First-principles data

formula; space group; system; method; remark; atomic volume [Å³/atom]; experiment
TaAs; Fm-3m; -; optB88-vdW; -; 18.5; -
CaO₂; Pna2₁; -; DFT-PBEsol; -; 12.3; -
Cs₂CdPbO₄; P1̄; -; MACE-MPA-0 (machine-learned potential); -; 18.7; -
Ta₂MoSiC₄; P3m1; -; DFT-PBEsol; -; 12.7; -
Nb₆MoRu; Fmmm; -; DFT (r2SCAN); -; 17.0; -
CoAg₆Cu₅; Immm; -; DFT (r2SCAN); -; 14.5; -
FrRb₂TaTe₄; P4̄2c; P222 order with 33% unlike pairs; hybrid DFT (HSE06); -; 47.1; -
SrZrN2; I-42d; at 1.5 GPa; hybrid DFT (HSE06); -; 17.4; -
Cr₃Sn; Pm3̄n; -; SevenNet-0 (machine-learned potential); -; 13.3; -
Ti₃Ru₂Mg₃; P6̄2m; -; DFT-PBEsol; -; 16.9; -
Y₆In₃O₂; I4/mmm; +0.8% biaxial strain in the (001) plane; DFT (r2SCAN); -; 24.8; -
CH₈AsN₃O₄; P2₁/c; at 2 GPa; PET-MAD-S 1.6+D3(BJ) (machine-learned potential); -; 8.4; CH8AsN3O4 (P21/c) at ambient pressure: volume = 9.58 Å³/atom (295 K, diffraction)
Ag2CuAl5; Cmmm; -0.75% biaxial strain in the (010) plane; EAM (force field); -; 16.1; -
SnBr2; Pnma; -; rev-vdW-DF2; -; 31.0; -
V₃Ag₂; I4/mmm; -; HISS; -; 14.9; -
U₂RhMg₈; P4/mmm; -; DFT-PBEsol; -; 22.9; -
NaSrRhF₆; P312; +1.6% biaxial strain in the (0001) plane; PET-MAD-S 1.6 (machine-learned potential); -; 15.2; -
InAl3Sb3As; P3m1; -; DFT (r2SCAN); -; 29.1; -
SrCa₂WN₄; Pmn2₁; -; hybrid DFT (HSE06); -; 17.6; SrCa2WN4 (Pbca): volume = 16.82 Å³/atom (diffraction)
H₄SnNCl₃; R3; -; r2SCAN+rVV10; -; 19.2; -
Ni₂InSn₃; Pn3̄m; -; PET-OMat-S (machine-learned potential); -; 20.4; -
TiRu₃Al₅; Imm2; at 5 GPa; DFT-PBEsol; -; 16.1; -
Ag₈Si; I4/mmm; -; GFN1-xTB (tight binding); -; 18.3; -
HfZr₂NiSi₄; Pm; -; DFT-PBEsol; -; 16.1; -
MgZnGaAl₂; I4mm; -; DFT (r2SCAN); -; 18.0; -
LuAlSi2; P-3m1; -; rev-vdW-DF2; -; 18.7; -
TaCo₂Al₃; P4/mmm; -; DFT (r2SCAN); -; 13.0; -
MnCo₆; C2/m; -; SevenNet-l3i5 (machine-learned potential); -; 10.8; -
Mn3Ni2; P4/mmm; -; DFT (r2SCAN); doubtful: it relaxed to a cell whose proportions differ from the given one's by over 8%; 12.5; -
A15 Ta₃Au; -; -; EAM (force field); -; 18.9; volume = 17.78 Å³/atom (diffraction)
AgSnBi; P4̄3m; -; LAK; -; 30.3; -
PtPd₂In; P4/mmm; -; optB88-vdW; -; 16.7; -